First-principles data

Task: estimate the r²SCAN result for ZrTi3Se6 in R-3, No. 148.
Answer: calculated band gap 0.00 eV

Task: estimate the HSE result for Ba2BiIrO6 in P-1, No. 2.
Answer: calculated band gap 1.23 eV

In the lab, CrNbO4 (alloy, P42/mnm) shows a band gap of 2.39 eV (UV-vis diffuse reflectance).
Q: What does r²SCAN+U give for CrNbO4 in Pbcn, No. 60?
A: The calculated band gap is 2.18 eV.

Task: estimate the r²SCAN result for Ag3Zn2 in C2/m, No. 12.
Answer: calculated band gap 0.00 eV

Q: What does HSE give for TlAg2ReBr8 in P2/m?
A: The calculated band gap is 0.58 eV.

Task: estimate the HSE result for CePdH4 in Cmcm.
Answer: calculated band gap 0.00 eV

Task: estimate the HSE result for beta-Pt2Si.
Answer: calculated band gap 0.00 eV

Task: estimate the HSE result for SrSb in P-62m.
Answer: calculated band gap 0.31 eV